| Formula | Symmetry | measured | Functional | Result |
|---|---|---|---|---|
| EuVO4 | I41/a | - | DFT (r2SCAN) | number of electrons in occupied 2p states per O atom 4.8; occupied O 2p band center relative to the valence band maximum -2.28 eV |
| Ga12FeY4 | No. 229 | - | DFT (r2SCAN) | average Bader charge of Y 1.54 e; average Bader charge of Fe -0.09 e; average Bader charge of Ga -0.51 e |
| niobium dioxide (NbO2) | No. 88 | NbO2 (distorted rutile, body-centred tetragonal, I41/a): band gap = 0.85 eV (film, optical absorption) | GW (G₀W₀@r²SCAN) | calculated E_gap 1.0 eV |
| Sr2AgAs2O8 | No. 12 | - | DFT (r2SCAN) | magnetic moment per atom 0.0 μB/atom |